DFT results

| compound | space group | case | theory | result | experiment |
|---|---|---|---|---|---|
| MnO₃Zr | R3̄ | under uniaxial strain of -0.8% in the [11̄00] direction | DFT-PBEsol | unit cell dimension a 5.367 angstrom; lattice parameter c 14.27 angstrom; crystal density 5.401 g cm⁻³; nearest-neighbor distance averaged over all atoms 2.049 angstrom; shortest Zr–neighbor distance in the first coordination shell 2.034 angstrom; largest Zr–ligand distance in the first coordination shell 2.187 angstrom | - |
| AsAuCo | P6̄2m | at 2.5 GPa | DFT-PBEsol | unit cell dimension a 7.236 angstrom; lattice parameter c 2.915 angstrom; crystal density 12.47 g cm⁻³; nearest-neighbor distance averaged over all atoms 2.516 angstrom; largest Co–ligand distance in the first coordination shell 2.915 angstrom; volume change -1.785 % | - |
| ordered Ge₂.₅Si₀.₅N₄ | Pm | - | DFT-PBEsol | unit cell dimension a 7.973 angstrom; length of lattice vector b 3.054 angstrom; lattice parameter c 7.988 angstrom; crystal density 4.955 g cm⁻³; nearest-neighbor distance averaged over all atoms 1.807 angstrom; lattice angle β of the conventional cell 119.9 deg | - |
| NiAs-type PtSn | - | under uniaxial strain of -1.5% in the [0001] direction | DFT-r2SCAN | unit cell dimension a 4.159 angstrom; lattice parameter c 5.399 angstrom; crystal density 12.89 g cm⁻³; nearest-neighbor distance averaged over all atoms 2.727 angstrom; shortest Sn–neighbor distance in the first coordination shell 2.755 angstrom; largest Sn–ligand distance in the first coordination shell 2.755 angstrom | unstrained PtSn (NiAs type, P63/mmc): a = 4.1, c = 5.42 Å; unstrained PtSn (niggliite, nickeline group, P63/mmc): density = 13.18 g/cm³ |
| ordered Na₀.₅Li₀.₅NbO₃ | R3 | -2.4% biaxial strain parallel to (0001) | DFT-PBEsol | unit cell dimension a 5.207 angstrom; lattice parameter c 14.02 angstrom; crystal density 4.716 g cm⁻³; nearest-neighbor distance averaged over all atoms 1.938 angstrom; shortest Nb–neighbor distance in the first coordination shell 1.874 angstrom; largest Nb–ligand distance in the first coordination shell 2.105 angstrom | - |
| ordered Ga₀.₅Al₁.₅O₃ | R3 | -1.5% biaxial strain parallel to (0001) | DFT (LDA) | unit cell dimension a 4.713 angstrom; lattice parameter c 13.11 angstrom; crystal density 4.874 g cm⁻³; nearest-neighbor distance averaged over all atoms 1.839 angstrom; shortest Al–neighbor distance in the first coordination shell 1.834 angstrom; largest Al–ligand distance in the first coordination shell 1.953 angstrom | - |
| AsMnRu | P6̄2m | at 3 GPa | DFT-PBEsol | unit cell dimension a 6.412 angstrom; lattice parameter c 3.547 angstrom; crystal density 9.111 g cm⁻³; nearest-neighbor distance averaged over all atoms 2.478 angstrom; shortest Ru–neighbor distance in the first coordination shell 2.416 angstrom; largest Ru–ligand distance in the first coordination shell 2.424 angstrom | AsMnRu (P-62m) at ambient pressure: a = 6.518, c = 3.619 Å |
| NbOS₅TaTl₂ | Pmmm | - | DFT-PBEsol | unit cell dimension a 4.429 angstrom; length of lattice vector b 4.838 angstrom; lattice parameter c 9.696 angstrom; crystal density 6.864 g cm⁻³; nearest-neighbor distance averaged over all atoms 2.479 angstrom; shortest O–neighbor distance in the first coordination shell 2.215 angstrom | - |
| Ba2SrTi3O9 | Cmmm | -1.2% uniaxial strain along [100] | DFT-r2SCAN | unit cell dimension a 5.551 angstrom; length of lattice vector b 16.87 angstrom; lattice parameter c 3.982 angstrom; crystal density 5.787 g cm⁻³; nearest-neighbor distance averaged over all atoms 2.135 angstrom; shortest Ba–neighbor distance in the first coordination shell 2.776 angstrom | - |
| C₄MoSi₃ | Cm | - | DFT-PBE | unit cell dimension a 20.83 angstrom; length of lattice vector b 3.151 angstrom; lattice parameter c 5.524 angstrom; crystal density 4.227 g cm⁻³; nearest-neighbor distance averaged over all atoms 1.910 angstrom; lattice angle β of the conventional cell 98.44 deg | - |
| ordered Mg₀.₅Cd₀.₅SnO₂ | Pm | - | DFT-r2SCAN | unit cell dimension a 5.083 angstrom; length of lattice vector b 3.531 angstrom; lattice parameter c 7.647 angstrom; crystal density 5.459 g cm⁻³; nearest-neighbor distance averaged over all atoms 2.074 angstrom; lattice angle β of the conventional cell 103.8 deg | - |
| AgLiO | C2/c | at 2.5 GPa | DFT-r2SCAN | unit cell dimension a 6.736 angstrom; length of lattice vector b 7.414 angstrom; lattice parameter c 6.130 angstrom; crystal density 5.754 g cm⁻³; nearest-neighbor distance averaged over all atoms 1.915 angstrom; average of the 2 shortest interatomic distances from the Ag site 2.092 angstrom | - |